Calculated properties

| Crystal | Symmetry | System | Method | Remark | Result | observed |
|---|---|---|---|---|---|---|
| θ-aluminium oxide | - | - | PBEsol | - | shortest distance from Al to another atom 1.763 Å | - |
| CsI | Fm-3m | -1.5% biaxial strain in the (001) plane | LAK | - | energy relative to the unstrained cell 3.155 meV/atom; mean in-plane stress, positive in tension -0.561 GPa | - |
| CoMn2O5 | Amm2 | - | PBE+U | - | largest spin moment on one atom 3.520 μB | - |
| orthorhombic CdZn4SSe4 | Imm2, no. 44 | shear strain of +1.2% between the [001] and [100] directions | r2SCAN | - | mean electron effective mass 0.13 m_e | - |
| rhombohedral Li4TaCo3O8 | R-3m, no. 166 | under uniaxial strain of -4.5% in the [0001] direction | PBEsol | - | mean transverse strain 0.987 % | - |
| TiSnSSe3 | - | 2D sheet, +2% uniaxial strain along the shortest lattice vector | HSE06 | - | work function 6.13 eV | - |
| Sn5S2Se3 | R-3m | - | r2SCAN | - | volume 26.0 Å³/atom | - |
| orthorhombic Li2Ba2PAs | Pmm2, no. 25 | - | PBE | - | formation energy -0.92 eV/atom | - |
| orthorhombic CuCoTiO4 | Imma, no. 74 | - | PBEsol | - | longest distance from Ti to its first shell of neighbours 1.978 Å | - |
| hexagonal close-packed thulium | - | under uniaxial strain of -2% in the [11-20] direction | PET-OMat-S (machine-learned potential) | - | volume 30.1 Å³/atom | unstrained Tm (P63/mmc): volume 30.27 Å³/atom (diffraction) |
| NbWTe4 | P-6m2 | - | LAK | doubtful: it includes the strain energy of another functional's geometry | formation energy -0.17 eV/atom | - |
| In2GaSb3 | Imm2 | - | PET-OMat-S (machine-learned potential) | without LO-TO splitting | highest zone-center phonon frequency 191 cm-1 | - |